{"formula": "S7Sc5", "sg": "C2/m, monoclinic", "xc": "DFT-r2SCAN", "volume per atom [Å3/atom]": 19.3}
{"formula": "chalcopyrite cadmium tin phosphide", "observed": "density 4.853 g/cm³ (chalcopyrite, X-ray)", "xc": "DFT-r2SCAN", "crystallographic density D_x [g cm⁻³]": 4.77, "E_hull (compound itself excluded from the hull) [meV/atom]": -26, "energy of cohesion [eV per atom]": 2.95}
{"formula": "AlFe6Ga2", "sg": "C2/m, monoclinic", "xc": "DFT-r2SCAN", "modulus of rigidity (G) [GPa]": 65, "Young's modulus [GPa]": 170}
{"formula": "TeS2 (tellurium disulfide)", "sg": "R-3m, rhombohedral", "case": "(0001) surface plane", "xc": "r2SCAN+rVV10", "surface energy per unit area [J/m²]": 0.15}
{"formula": "GeHg2Se4", "sg": "I-4, tetragonal", "observed": "volume 25.87 Å³/atom (150 K, diffraction)", "xc": "r2SCAN+rVV10", "volume per atom [Å3/atom]": 26.4}
{"formula": "Ir3Ti4", "sg": "P-1, triclinic", "xc": "DFT-r2SCAN", "modulus of rigidity (G) [GPa]": 83, "Young's modulus [GPa]": 222}
{"formula": "murchisite (Cr5S6)", "sg": "P-31c", "xc": "DFT-r2SCAN", "bulk elastic modulus [GPa]": 82}
{"formula": "3R-silver ferrite", "xc": "the RPA on the spins' coupling (on r2SCAN+U's orbitals)", "RPA ferromagnetic stabilization energy [meV per magnetic atom]": -14}
{"formula": "AlFe2Tc(1 1 0) surface", "sg": "Fm-3m, cubic", "xc": "DFT-r2SCAN", "electron work function [eV]": 4.75}
{"formula": "K2P2S6", "sg": "Immm", "xc": "DFT-HSE06", "computed E_gap [eV]": 2.63}
{"formula": "Al3Fe4Ga", "sg": "P2/m, monoclinic", "xc": "revTPSS", "crystallographic density D_x [g cm⁻³]": 6.64, "electronic density of states at the Fermi level N(E_F) [per eV per atom]": 0.58}
{"formula": "Lu2Co3Ru", "sg": "P63/mmc", "xc": "DFT-r2SCAN", "volume per atom [Å3/atom]": 15.3}